DFT results

[M06-2X] Chevrel-phase Mo3Te4: theoretical max. energy gap near EF = 1.466 eV [expt.: band gap = 0 eV (hR15, a metal, no gap)]
[evGW0@r²SCAN] AuAgS in P21/m, neutral S vacancy defect, supercell size: 36 atoms: theoretical max. energy gap near EF = 1.013 eV, theoretical E_LUMO − E_HOMO = 1.013 eV
[HISS] zincblende HgS: theoretical max. energy gap near EF = 0.810 eV, theoretical E_LUMO − E_HOMO = 0.810 eV [expt.: HgS (F-43m): optical gap = 0.54 eV (film, absorption edge from transmission and reflection)]
[DFT-r2SCAN] RbAg3Se2 in P-3m1, neutral Se interstitial, 36-atom cell: theoretical max. energy gap near EF = 1.403 eV, theoretical E_LUMO − E_HOMO = 0.030 eV
[DFT (LDA)] MgSiO3 post-perovskite in Cmcm: theoretical max. energy gap near EF = 5.125 eV, theoretical E_LUMO − E_HOMO = 5.125 eV [expt.: MgSiO3 (enstatite, Pbca): band gap = 8.8 eV (300 K, normal-incidence specular reflectance)]
[PBE0] ZnLiBO3 in P-1, Ga incorporated on the B sublattice (site 2 of 2), site fraction 1/8: theoretical max. energy gap near EF = 5.809 eV, theoretical E_LUMO − E_HOMO = 5.809 eV
[DFT (LDA)] YCuO3 in Pbcm, S substituting for O (next to 2 Cu), 1 in 24: theoretical max. energy gap near EF = 0.867 eV, theoretical E_LUMO − E_HOMO = 0.867 eV
[r²SCAN+rVV10] Cu3AsS4 in Pmn21, Br incorporated on the S sublattice (site 2 of 3), site fraction 1/16: theoretical max. energy gap near EF = 1.102 eV, theoretical E_LUMO − E_HOMO = 0.000 eV [expt.: undoped Cu3AsS4 (Pmn21): band gap = 1.24 eV]
[optB88-vdW] TiNa2F6 in P-31m: theoretical max. energy gap near EF = 5.067 eV, theoretical E_LUMO − E_HOMO = 5.067 eV
[DFT-HSE06] Sc2Se3 in R-3, neutral Sc vacancy defect (site 2 of 3), supercell size: 40 atoms: theoretical max. energy gap near EF = 1.806 eV, theoretical E_LUMO − E_HOMO = 0.000 eV [expt.: undoped Sc2Se3 (Fddd): band gap = 2.13 eV]
[DFT-HSE06] Ti3SiO8 in Cm, neutral O vacancy defect (site 6 of 8), supercell size: 36 atoms: theoretical max. energy gap near EF = 3.226 eV, theoretical E_LUMO − E_HOMO = 0.519 eV, total magnetization of the cell = 2 Bohr magnetons, largest on-site spin moment = 0.462 Bohr magnetons
[DFT-HSE06] pyrite-type MgO2, Ru incorporated on the Mg sublattice, site fraction 1/8: theoretical max. energy gap near EF = 2.429 eV, theoretical E_LUMO − E_HOMO = 2.429 eV, total magnetization of the cell = 2 Bohr magnetons, largest on-site spin moment = 0.907 Bohr magnetons [expt.: MgO2 (Pa-3): optical gap = 4.41 eV (nanostructure, UV-Vis absorption)]
[DFT-PBEsol] low-cristobalite AlPO4 in C2221, Si incorporated on the Al sublattice, site fraction 1/4: theoretical max. energy gap near EF = 5.377 eV, theoretical E_LUMO − E_HOMO = 0.000 eV [expt.: undoped AlPO4 (phase not stated): optical gap = 8.1 eV]
[DFT-PBEsol] In4Se3S, Ga incorporated on the In sublattice (site 1 of 4) in a sheet, with 25% gallium: theoretical max. energy gap near EF = 1.675 eV, theoretical E_LUMO − E_HOMO = 1.675 eV
[DFT-HSE06] AlGaCu2Se4 in I-42m: theoretical max. energy gap near EF = 1.369 eV, theoretical E_LUMO − E_HOMO = 1.369 eV [expt.: CuAl0.5Ga0.5Se2 (alloy): band gap = 2.21 eV (single crystal, 10 K, from A exciton series, wavelength-modulated reflectivity)]
[DFT-HSE06] ScMg2SbO6 in R3, neutral Sc interstitial, supercell size: 40 atoms: theoretical max. energy gap near EF = 2.783 eV, theoretical E_LUMO − E_HOMO = 0.000 eV
[RS-DDH+SOC] ZnBa2O3 in C2/c, Pt incorporated on the Zn sublattice, site fraction 1/4: theoretical max. energy gap near EF = 3.754 eV, theoretical E_LUMO − E_HOMO = 3.754 eV
[DFT-HSE06] La4MnOSe6 in P63mc: theoretical max. energy gap near EF = 2.716 eV, theoretical E_LUMO − E_HOMO = 2.716 eV, largest on-site spin moment = 4.480 Bohr magnetons
[WC] layered RhLiO2: theoretical max. energy gap near EF = 1.341 eV, theoretical E_LUMO − E_HOMO = 1.341 eV
[r²SCAN+SOC] SnCa3Sr3S8 in R-3m, Sc incorporated on the Ca sublattice, site fraction 1/6: theoretical max. energy gap near EF = 1.106 eV, theoretical E_LUMO − E_HOMO = 0.000 eV
[DFT-HSE06] Al2GaIn3N6 in R3, neutral Al on the In site, supercell size: 24 atoms: theoretical max. energy gap near EF = 2.064 eV, theoretical E_LUMO − E_HOMO = 2.064 eV
[DD-r²SCANH] delafossite AlCuO2 in R-3m: theoretical max. energy gap near EF = 3.962 eV, theoretical E_LUMO − E_HOMO = 3.962 eV
[DD-r²SCANH] Ba2BiInSe5 in Cmc21: theoretical max. energy gap near EF = 2.138 eV, theoretical E_LUMO − E_HOMO = 2.138 eV [expt.: band gap = 1.4 eV]
[Hartree-Fock] Ga3In3As2Sb4 in Pmm2, B incorporated on the Ga sublattice (site 1 of 3), site fraction 1/6 (remark: doubtful): theoretical max. energy gap near EF = 5.204 eV, theoretical E_LUMO − E_HOMO = 5.204 eV
[GW (G0W0 from r²SCAN)] chalcopyrite AlAgTe2, W incorporated on the Al sublattice, site fraction 1/8 (remark: doubtful): theoretical max. energy gap near EF = 0.620 eV [expt.: undoped AlAgTe2 (I-42d): band gap = 2.35 eV]
[DFT-HSE06] V2SrO5 in P21/m, Y incorporated on the Sr sublattice, site fraction 1/4: theoretical max. energy gap near EF = 2.218 eV, theoretical E_LUMO − E_HOMO = 0.000 eV
[GW (G0W0 from r²SCAN)] Ga7InP6Sb2 in Pm, neutral P on the Sb site (next to 4 Ga), supercell size: 32 atoms: theoretical max. energy gap near EF = 1.338 eV, theoretical E_LUMO − E_HOMO = 1.338 eV
[DFT-HSE06] WCaO4 in C2/c, Ti incorporated on the W sublattice, site fraction 1/4: theoretical max. energy gap near EF = 3.310 eV, theoretical E_LUMO − E_HOMO = 1.544 eV, total magnetization of the cell = 2 Bohr magnetons, largest on-site spin moment = 0.758 Bohr magnetons
[TPSS] Sr2BiNbO6 in R3: theoretical max. energy gap near EF = 2.974 eV, theoretical E_LUMO − E_HOMO = 2.974 eV
[r²SCAN+D3(BJ)] Na2SrSnI6 in R3: theoretical max. energy gap near EF = 3.302 eV, theoretical E_LUMO − E_HOMO = 3.302 eV
[B1WC] In3P2As in Pm, Sb substituting for P (site 3 of 4), 6.25% Sb: theoretical max. energy gap near EF = 0.948 eV, theoretical E_LUMO − E_HOMO = 0.948 eV
[optB88-vdW] HgLi2Br4 in P-42m, neutral Li vacancy defect, supercell size: 28 atoms: theoretical max. energy gap near EF = 1.926 eV, theoretical E_LUMO − E_HOMO = 0.000 eV